{"compound": "manganese(II) telluride", "space_group": "P6₃/mmc, no. 194", "system": "ε_biax = +1.2% in the (0001) plane", "method": "GGA-PBEsol", "volume [Å³/atom]": 21.5, "lab value": "unstrained MnTe (Fm-3m): volume 26.73 Å³/atom (diffraction)"}
{"compound": "palmierite-type Nb₂Ba₃O₈", "system": "+1.5% strain applied along the [11̄00] axis", "method": "MACE-MPA-0 (machine-learned potential)", "energy relative to the unstrained cell [meV/atom]": 0.050, "uniaxial stress, positive in tension [GPa]": 0.234}
{"compound": "ordered MoSe₀.₅Te₁.₅", "system": "2D sheet, uniaxial strain of +1% parallel to the shortest primitive vector", "method": "WC", "remark": "doubtful", "ionization potential [eV]": 5.14}
{"compound": "HgCuAuI₄", "space_group": "P222, no. 16", "system": "at the lattice parameters of AgCuHgI₄", "method": "mBJ", "calculated smallest direct gap [eV]": 0.887}
{"compound": "Zn5S3SeTe", "space_group": "R3m", "method": "DFT-LDA", "formation energy [eV/atom]": -0.73}
{"compound": "BiNa₃O₄", "space_group": "I4̄2m, no. 121", "method": "PET-OMat-S (machine-learned potential)", "volume [Å³/atom]": 17.8, "lab value": "BiNa3O4 (P2/c): volume 13.08 Å³/atom (diffraction)"}
{"compound": "NiPtSi", "space_group": "F4̄3m, no. 216", "method": "r²SCAN", "density of states within about 0.2 eV of the Fermi level [states/eV per atom]": 0.603, "mean Fermi velocity [10⁵ m/s]": 6.821}
{"compound": "TiMo3Se8", "space_group": "P-6m2", "method": "optB88-vdW", "volume [Å³/atom]": 21.9}
{"compound": "Ag2CuIn", "space_group": "P3m1", "system": "-0.75% biaxial strain in the (0001) plane", "method": "GGA-PBEsol", "remark": "doubtful: the k-mesh, or the interpolation on it, may be too coarse", "density of states within about 0.2 eV of the Fermi level [states/eV per atom]": 0.302}
{"compound": "HfAl₂PbO₆", "space_group": "Imm2, no. 44", "system": "ε_biax = -3% in the (010) plane", "method": "GGA-PBE", "remark": "doubtful", "energy relative to the unstrained cell [meV/atom]": 18.87}
{"compound": "6H-silicon carbide", "system": "ε_biax = +1.5% in the (0001) plane", "method": "Tersoff (force field)", "energy relative to the unstrained cell [meV/atom]": 7.931, "mean in-plane stress, positive in tension [GPa]": 8.421}
{"compound": "MoW₂ZrN₄", "space_group": "P3m1, no. 156", "method": "GGA-PBEsol", "volume [Å³/atom]": 10.3}
{"compound": "GeSi5C6", "space_group": "P3m1", "system": "-4.5% biaxial strain in the (0001) plane", "method": "SevenNet-l3i5 (machine-learned potential)", "energy relative to the unstrained cell [meV/atom]": 73.86, "mean in-plane stress, positive in tension [GPa]": -25.86}
{"compound": "H₂MnFeO₄", "space_group": "Pmc2₁, no. 26", "system": "at 6 gigapascals", "method": "WC", "density of states within about 0.4 eV of the Fermi level [states/eV per atom]": 0.306, "spin polarisation near the Fermi level [%]": -93.90, "largest spin moment on one atom [μB]": 3.647}
{"compound": "W2CoCu", "space_group": "P4/mmm", "method": "GGA-PBEsol", "density of states within about 0.2 eV of the Fermi level [states/eV per atom]": 0.873, "mean Fermi velocity [10⁵ m/s]": 3.597}
{"compound": "AlNiMn", "space_group": "P6₃/mmc, no. 194", "system": "+1% strain applied along the [11̄00] axis", "method": "GGA-PBE", "magnetic moment [μB/atom]": 1.08}